Calculated properties

| compound | symmetry | case | method | remark | result | observed |
|---|---|---|---|---|---|---|
| Ag₅InSn | C2/c, monoclinic | neutral In vacancy, 28-atom cell, from the pure elements | MACE-MPA-0 (machine-learned potential) | - | E_form 0.85 eV | - |
| Ti2Ir2Au | P4/mbm | - | DFT-r2SCAN | - | unit-cell parameter a 7.363 Å; c-axis lattice parameter 2.933 Å | - |
| CuC4N2H4Cl2 | C2/m | - | HSE06+D3 | - | calculated band gap 2.94 eV | - |
| Ca₂Pd₃ | Cmce, orthorhombic | (110) face, 9.4 Å film | DFT-PBEsol | - | surface formation energy 1.26 J m⁻² | - |
| Rh5Zn | - | (101) film, about 10 Å thick ({331} on the underlying cubic axes) | DFT-PBEsol | - | density of states within about 0.2 eV of the Fermi energy 1.354 states/eV per atom | - |
| Ta₂Fe₃Ga | P6₃/mmc, hexagonal | (10-10) face, 4.2 Å film | HSEsol | doubtful: it includes the strain energy of another functional's geometry | surface formation energy 2.78 J m⁻² | - |
| Au₄Cu₃ | I4/mmm, tetragonal | (100) face, 7.3 Å film | DFT-HSE06 | - | vacuum work function 4.61 eV | - |
| TaAuAg | P4/nmm, tetragonal | (110) face, 6.0 Å film | DFT-r2SCAN | - | surface formation energy 1.71 J m⁻² | - |
| Ca₃Cu₆As₃SbP₂ | P31m, trigonal | - | DFT-PBEsol | - | heat of formation -0.43 eV atom⁻¹ | - |
| MgScAu₂ | P6₃/mmc, hexagonal | neutral Au vacancy, 32-atom cell, from the pure elements | DFT-PBEsol | - | E_form 1.65 eV | - |
| CsAuTe₂Se | C2/c, monoclinic | (010) face, 13.2 Å film | DFT (LDA) | - | E_vac − E_VBM 4.20 eV | - |
| MgAg₂SnSe₄ | I-4, tetragonal | Pb substitutional on Ag (site 2 of 2), 1 in 8 | DFT-PBEsol | - | calculated highest occupied to lowest unoccupied eigenvalue gap 0.000 eV | - |
| In2SnMoO8 | Cmmm | - | DFT-PBEsol | - | calculated band gap 0.77 eV | - |
| AgInSn₃ | C2/m, monoclinic | (001) face, 11.6 Å film | DFT-r2SCAN | - | mean distance to the closest neighbouring atom 2.802 Å; slab thickness between the outermost nuclei 9.195 Å; shortest interatomic distance 2.729 Å | - |
| RhCo₄ | P-6m2, hexagonal | - | PBEsol+DMFT | - | largest long-lived d-shell local moment in the paramagnetic state 0.805 μ_B; largest equal-time local magnetic moment of any d shell 1.658 μ_B | - |
| Ga₃NP₂ | Imm2, orthorhombic | (010) face, 10.9 Å film | DFT-HSE06 | - | surface formation energy 0.84 J m⁻² | - |
| Hf₂Ta₂Se₇Te | Pm, monoclinic | neutral Ta vacancy (site 2 of 2), 24-atom cell, from the pure elements | r2SCAN+D3(BJ) | - | E_form 3.01 eV | - |
| In₂Al | C2/c, monoclinic | (001) face, 11.1 Å film | DFT-PBEsol | doubtful | density of states within about 0.2 eV of the Fermi energy 0.476 states/eV per atom | - |
| chalcopyrite CuGaTe₂ | - | (110) face, 4.2 Å film | DFT (LDA) | - | calculated band gap 1.17 eV | bulk CuGaTe2 (I-42d): band gap 1.24 eV (at about 300 K) |
| InGaSTe | P-6m2, hexagonal | As substitutional on Te, 1 in 8 | DFT (LDA) | doubtful: it includes the strain energy of another functional's geometry | substitution energy 0.63 eV | - |
| MgAg₂TiS₄ | I-4, tetragonal | - | DFT-r2SCAN | doubtful | average electron effective mass 1.23 m_e | - |
| Sc₅PtNi₄ | P4/mmm, tetragonal | - | DFT-PBEsol | - | average volume per atom 15.7 Å³/atom | - |
| Pd2Sn3 | P63/mmc | - | PET-OMat-S (machine-learned potential) | - | lowest optical phonon frequency at Γ (imaginary shown as negative) 41.16 cm-1 | - |
| Mn₂Al | I4/mmm, tetragonal | (110) face, 9.7 Å film | rMS-RPBEl | - | vacuum work function 4.70 eV | - |